Formula, Symmetry, System, Functional, Remark, Result, measured
GaAl2F9, #123, -, AM05, -, hole effective mass (harmonic mean over directions) 2.622 m0, -
CoMnCS, #31, -, PBE, -, electronic density of states near the Fermi level (within about 0.2 eV) 0.606 states/eV per atom, -
PbMgFeH6, #216, at p = 16 GPa, PBEsol, -, a 6.497 Å; ρ_calc 7.104 g cm⁻³; mean nearest-neighbour distance 1.741 Å; minimum first-shell coordination distance d_min of H 1.582 Å; longest H–neighbour distance in the first coordination sphere 1.582 Å; relative volume change -16.29 %, -
GaSb, F-43m, on the lattice of InSb, RPBE+D3, doubtful, modulus of rigidity (Hill average) 21.96 GPa; E_Hill 44.98 GPa; elastic modulus C11 38.95 GPa; elastic modulus C12 4.16 GPa; elastic modulus C44 25.66 GPa; polycrystalline Poisson's ratio ν (Hill average) 0.024, "unstrained GaSb (cubic, F-43m): Young's modulus = 76 GPa (298 K); unstrained GaSb (phase not stated): shear modulus = 34.2 GPa (isotropic average); unstrained GaSb (sphalerite, F-43m): Poisson's ratio = 0.3"
Cu3Sn, #194, +1.5% [1-100] uniaxial strain, LDA, -, calculated electronic band gap 0.00 eV, "unstrained Cu3Sn (phase not stated): band gap = 0 eV (a metal, no gap)"
ScAlO3, R32, -, HSE03, -, calculated minimum vertical band gap 6.206 eV, -
Ru2Pt, #189, -, PET-OMat-S (machine-learned potential), -, atomic volume 14.4 Å3/atom, -
SnSi4Ge5, I-4m2, +1% uniaxial strain along [001], GFN1-xTB (tight binding), -, atomic volume 24.1 Å3/atom, -
HfZr2TiO8, #25, at p = 3 GPa, SCAN, -, calculated electronic band gap 2.14 eV, -
SbGaN2, #156, -, PBE, -, atomic volume 17.0 Å3/atom, -
W2NiCuAl4, #123, -0.8% (001) biaxial strain, WC, -, electronic density of states near the Fermi level (within about 0.2 eV) 0.899 states/eV per atom, -
Ge3Si, #187, -3% [0001] uniaxial strain, GFN1-xTB (tight binding), -, lowest zone-centre optic mode frequency (negative when imaginary) 42.14 1/cm, -
AgSbPCl, #38, -, PBE+D3(BJ), -, electronic density of states near the Fermi level (within about 0.2 eV) 0.194 states/eV per atom, -
SrSnSe3, #194, -, PBE+D3(BJ), -, enthalpy of formation -0.81 eV atom⁻¹, -
CaPbTi2O6, Pmm2, -, r2SCAN, -, ρ_calc 5.650 g cm⁻³; mean nearest-neighbour distance 1.969 Å; a 3.757 Å; b lattice parameter 7.605 Å; unit cell dimension c 4.516 Å; average distance from the Ti site to its 6 nearest neighbors 2.057 Å, -
lithium bromide, #194, -2% (10-10) biaxial strain, PBE, -, ε(0) 12.4, unstrained LiBr (Fm-3m): static permittivity = 13.25
TaNbCN, #160, -, PET-OMat-S (machine-learned potential), -, atomic volume 11.2 Å3/atom, -
AgThCuS3, #63, -, SevenNet-0 (machine-learned potential), -, atomic volume 21.6 Å3/atom, -
discandium carbide, #164, -, PBE, -, atomic volume 18.0 Å3/atom, -
dicobalt silicide, #225, alternating spin-up and spin-down (001) planes, PBE, -, maximum site-projected spin moment 0.000 Bohr magnetons; energy relative to the ferromagnetically initialized state 2.44 meV per Co atom, -
Pb2SeTe, #156, -, MACE-MPA-0 (machine-learned potential), -, atomic volume 41.4 Å3/atom, -
magnesium aluminum oxide, #63, -, MACE-MPA-0 (machine-learned potential), -, enthalpy of formation -3.02 eV atom⁻¹, "MgAl2O4 (Fd-3m): formation enthalpy = -2299 kJ/mol, or -3.404 eV/atom (298 K, NIST-JANAF thermochemical tables)"
Ga3B3N4P2, #187, -, rev-vdW-DF2, -, enthalpy of formation 0.71 eV atom⁻¹, -
C15 ZrFe2, -, -, PBE, doubtful: it includes the strain energy of another functional's geometry, enthalpy of formation -0.26 eV atom⁻¹, formation enthalpy = -75 kJ/mol